Simulation summary

rhodium indium tin selenide Rh3InSnSe2 (space group R-3m, No. 166) by r²SCAN => shear modulus G 54.5 GPa, Young modulus 140 GPa, Poisson's coefficient ν 0.29, crystallographic density D_x 8.86 g cm⁻³, bulk modulus under hydrostatic loading 110 GPa, universal anisotropic index 0.25
scheelite-type scandium vanadate (space group I41/a, No. 88) by r²SCAN => shear modulus G 52.7 GPa, Young modulus 144 GPa, Poisson's coefficient ν 0.36, crystallographic density D_x 4.25 g cm⁻³, bulk modulus under hydrostatic loading 172 GPa, universal anisotropic index 1.6; vs measured: ScVO4 (I41/amd): density = 3600 kg/m³; ScVO4 (zircon, I41/amd): bulk modulus = 178 GPa (300 K, high-pressure powder XRD)
dicopper antimonide (space group P4/nmm, No. 129) by r²SCAN => shear modulus G 40.2 GPa, Young modulus 107 GPa, Poisson's coefficient ν 0.33, crystallographic density D_x 8.53 g cm⁻³, bulk modulus under hydrostatic loading 101 GPa, universal anisotropic index 0.16; vs measured: Young's modulus = 101 GPa (intermetallic grain in 70Bi-20Sb-10Cu solder, nanoindentation), density = 8.42 g/cm³ (cuprostibite, calculated from cell, natural mineral, X-ray)
RbCrCl3 (space group C2/c) by r2SCAN+U+rVV10 => shear modulus G 8.2 GPa, Young modulus 21.6 GPa, Poisson's coefficient ν 0.32, crystallographic density D_x 3.12 g cm⁻³, bulk modulus under hydrostatic loading 19.6 GPa, universal anisotropic index 2.9
intermetallic Y3NiAl3Sn2 (space group P-62m, No. 189) by r²SCAN => shear modulus G 49.5 GPa, Young modulus 123 GPa, Poisson's coefficient ν 0.24, crystallographic density D_x 5.53 g cm⁻³, bulk modulus under hydrostatic loading 78.8 GPa, universal anisotropic index 0.77
palladium vanadium sulfide PdVS2 (space group P-6m2, No. 187) by r²SCAN => shear modulus G 55.5 GPa, Young modulus 144 GPa, Poisson's coefficient ν 0.30, crystallographic density D_x 5.78 g cm⁻³, bulk modulus under hydrostatic loading 106 GPa, universal anisotropic index 2.0
rock-salt lead selenide by r2SCAN+rVV10 => shear modulus G 30.5 GPa, Young modulus 77.1 GPa, Poisson's coefficient ν 0.26, crystallographic density D_x 8.21 g cm⁻³, bulk modulus under hydrostatic loading 54.4 GPa, universal anisotropic index 2.2; vs measured: shear modulus = 25.3 GPa (300 K, from measured sound speeds, ultrasonic pulse-echo), Young's modulus = 65.2 GPa (rock salt, ultrasonic sound velocity), Poisson's ratio = 0.28, density = 8.15 g/cm³ (cubic), bulk modulus = 47.7 GPa (cubic, from elastic constants)
yttrium scandium zirconium arsenide Y2ScZrAs4 (space group P2/m, No. 10) by r²SCAN => shear modulus G 64.3 GPa, Young modulus 157 GPa, Poisson's coefficient ν 0.22, crystallographic density D_x 5.70 g cm⁻³, bulk modulus under hydrostatic loading 95.0 GPa, universal anisotropic index 0.55